crystal, space group, system, theory, atomic volume [Å³/atom], experiment
SrLu2Se4, Pnma, -, r²SCAN+rVV10, 26.3, -
LuRh6SbAs3, P-6m2, -, r²SCAN, 16.1, -
V3Pt, P4/mmm, no spin, r²SCAN, 13.7, V3Pt (Pm-3n): volume = 13.95 Å³/atom (diffraction)
TlY2CoO5, No. 71, -, r²SCAN, 13.0, -
Hg7O6F2, C2, -, r²SCAN+D4, 16.2, -
V2MoTc2Cl15, No. 5, -, r²SCAN+rVV10, 22.2, -
RbAuZrTe3, P21/m, -, r²SCAN+rVV10, 31.6, -
Cu2GeSe3, No. 9, no spin, r²SCAN, 21.6, "Cu2GeSe3 (Cc): volume = 21.48 Å³/atom (293 K, diffraction)"
Ce2Mn8Al9, No. 166, -, r²SCAN, 16.9, -
Mn3Cl5, No. 164, -, r²SCAN+U+rVV10, 22.6, -
MnFeO2(OH)2, No. 4, -, r²SCAN+U, 8.4, -
BaCuSc(CN2)3, P63, -, r²SCANh, 14.1, -
SiNH, No. 29, -, r²SCAN, 11.8, -
KFe2Cr2Se5, No. 160, -, r²SCAN, 20.2, -
NaLiS, P4/nmm, -, r²SCAN, 17.4, -
Ac2AgIn, Fm-3m, -, r²SCAN, 33.2, -